Sm (R-3m) / PBE / net spin moment: 6.6 μB per atom
PdPt2Ni12 (C2/m, monoclinic) / r2SCAN (remark: doubtful: the cells may be in different spin or electronic states, so their differences needn't come from the stated change) / net spin moment: 0.7 μB per atom
LaMnSi (100) (P4/nmm, tetragonal), t_film = 8.0 Å / PBEsol / net spin moment: 0.4 μB per atom
Fe2CoPd (110) (P4/mmm, tetragonal), t_film = 5.7 Å / PBE / net spin moment: 2.0 μB per atom
FePt2Ni (110) (Pmmm, orthorhombic), t_film = 8.6 Å / PBE / net spin moment: 1.1 μB per atom
FeCoNi (110) (I4mm, tetragonal), t_film = 3.5 Å / PBEsol / net spin moment: 1.8 μB per atom
Mn2ZnS3 (Immm), (001) surface, 5.3 Å film / PBEsol (remark: not the ground state) / net spin moment: 1.5 μB per atom
HfCoSi, (110) slab, ≈8-Å-thick layer, indices in the ordered crystal's lattice basis / PBE / net spin moment: 0.0 μB per atom
ReAg2Cl6 (R-3), sheet, 2 layers / r2SCAN+rVV10 / net spin moment: 0.3 μB per atom
Cr2Cl3Br3 (R3) / LDA / net spin moment: 0.8 μB per atom
tetragonal monostrontium ruthenate (I4/mcm, tetragonal) / SCAN / net spin moment: 0.4 μB per atom [measured: SrRuO3 (orthorhombic perovskite, Pnma): saturation moment per atom = 0.32 μB (single crystal, magnetization)]
FeCo2, (0001) slab, around 12 Å thick, {111} surface in the parent cubic setting, substitutional Pd on the outermost Co sites / PBE (remark: doubtful) / net spin moment: 1.6 μB per atom